DFT results

| formula | symmetry | system | measured | method | calculated energy band gap [eV] |
|---|---|---|---|---|---|
| AgPt$_{2}$Ta | P4/mmm, tetragonal | in the HfPt$_{2}$Ag lattice | - | HSE06 hybrid DFT | 0.00 |
| Pb$_{6}$S$_{3}$Se$_{2}$Te | P3m1, trigonal | - | - | HISS | 1.56 |
| VAuGa2 | P4/mmm | - | - | DFT (PBEsol) | 0.00 |
| Zr$_{3}$S$_{2}$Se$_{4}$ | R3, rhombohedral | uniaxially strained by +2% along [0001] | - | HSE06+D3 | 1.23 |
| CaPtGaAl2 | I4mm | - | - | HSE06 hybrid DFT | 0.00 |
| TiAgNa$_{2}$F$_{7}$ | Cm, monoclinic | - | - | GW (G₀W₀@r²SCAN) | 5.83 |
| HgCN$_{2}$ | P2$_{1}$/c, monoclinic | (010) plane strained biaxially by +3% | - | rev-vdW-DF2 | 1.97 |
| GaAl2N3 | Imm2 | at 12 GPa | GaAl2N3 (alloy, P63mc): band gap = 4.87 eV (film, optical transmittance and reflectance) | PBEsol+D3(BJ) | 3.22 |